Simulation summary

- cubic CrSi2 (Fm-3m, no. 225): PBE net magnetic moment 0.89 μB per atom
- tetragonal Na3HI2 (P4/mmm, no. 123): PBE+D3 hole mass (harmonic mean over directions) 1.401 m_e
- MgZnO2 (P3m1): rigid-ion Morse (force field) volume 11.8 Å³ per atom
- cubic LuYCo4 (F-43m, no. 216), spin polarization neglected: PBEsol calculated band gap 0.00 eV
- orthorhombic PbTiO2Se (Pmm2, no. 25): SevenNet-0 (machine-learned potential) formation energy -1.73 eV per atom
- rhombohedral Pt2Cd3Sn (R3m, no. 160): optB88-vdW density of states within about 0.2 eV of the Fermi level 0.470 states/eV per atom
- zinc-blende BeO: SevenNet-0+D3(BJ) (machine-learned potential) volume 6.8 Å³ per atom [expt.: BeO (P63mc): volume = 6.90 Å³/atom (diffraction)]
- B2 AuCd (Pm-3m, no. 221), biaxially strained by +2.4% in the (001) plane: PET-MAD-S 1.6 (machine-learned potential) energy relative to the unstrained cell 0.391 meV/atom, mean in-plane stress, positive in tension 0.220 GPa